DFT results

SevenNet-0 (machine-learned potential) predicts that PdNi3Si8 (Cmmm, no. 65) has a volume of 14 Å³/atom.
PBEsol gives Y3Al4N7 (C2/m, no. 12) a volume of 11 Å³/atom.
PBEsol gives ZrWN2 (P-6m2, no. 187) a volume of 11 Å³/atom.
PET-OMat-S (machine-learned potential) gives PdCoGaAl (P4mm, no. 99) (P = 2 GPa) a volume of 13 Å³/atom.
Experimentally, unstrained SrO (Fm-3m) has a volume of 17.19 Å³/atom (298 K, diffraction). CHGNet 0.3.0 (machine-learned potential) gives rock salt strontium monoxide (-2% uniaxial strain parallel to [001]) a volume of 17 Å³/atom.
PBE+U gives GdIrIn4 (P2_1/m, no. 11) a volume of 24 Å³/atom.
PBE predicts that ordered SnS0.2Te0.8 (I4/mmm, no. 139) ((001) biaxial strain, ε = +0.5%) has a volume of 32 Å³/atom.
PBE gives In2AlAs3 (P3m1, no. 156) a volume of 27 Å³/atom.
PBE gives YScIn2N4 (Pmm2) (-0.8% uniaxial strain along [100]) a volume of 13 Å³/atom.
PBE gives Co2Ni2SiGe (P-6m2, no. 187) (P = 8 GPa) a volume of 11 Å³/atom.
PET-OMat-S+D3(BJ) (machine-learned potential) gives ordered In0.5Ga0.5P (P3m1, no. 156) (-0.8% uniaxial strain parallel to [0001]) a volume of 23 Å³/atom.
When S (Fddd) is measured, the volume is 25.52 Å³/atom (diffraction). PBE gives S (Pbam) (remark: doubtful) a volume of 27 Å³/atom.
rigid-ion Morse (force field) predicts that BaFe2ZrO6 (R3, no. 146) has a volume of 12 Å³/atom.
In the lab, Ga (Cmcm) shows a volume of 18.68 Å³/atom (257 K, diffraction). PET-MAD-S 1.6 (machine-learned potential) gives Ga (elemental gallium) (R-3m, no. 166) a volume of 21 Å³/atom.
PBE predicts that Ga5NP2As2 (R3m) has a volume of 20 Å³/atom.
In experiments on unstrained Cu3TeS3Cl (R3m), the volume is 20.25 Å³/atom (diffraction). PET-OMAD-S (machine-learned potential) gives Cu3TeS3Cl (R3m, no. 160) ((0001) biaxial strain, ε = +2%) a volume of 20 Å³/atom.
SevenNet-0 (machine-learned potential) predicts that CoCuAl2 (P4/mmm) (+0.75% uniaxial strain along [100]) has a volume of 13 Å³/atom.
Experimentally, In (I4/mmm) at ambient pressure has a volume of 25.49 Å³/atom (diffraction). PBE+D4 predicts that In (I4/mmm) (at 4 GPa) (remark: doubtful: it relaxed to a cell whose proportions differ from the given one's by over 8%) has a volume of 24 Å³/atom.
PBEsol predicts that ScAlSi2O7 (C2, no. 5) has a volume of 10 Å³/atom.
PBE predicts that RuNb2CN2 (C2/m, no. 12) (P = 8 GPa) has a volume of 11 Å³/atom.
vdW-DF-C09 gives Sc3TiAl2O9 (P4/mmm, no. 123) a volume of 10 Å³/atom.
SevenNet-0 (machine-learned potential) gives KLiNb2O6 (R3m, no. 160) a volume of 17 Å³/atom.
PBEsol predicts that La2ScGaO6 (P4/mmm, no. 123) has a volume of 12 Å³/atom.
MACE-MPA-0 (machine-learned potential) predicts that Ba2PbSn3O9 (P4/mmm, no. 123) has a volume of 14 Å³/atom.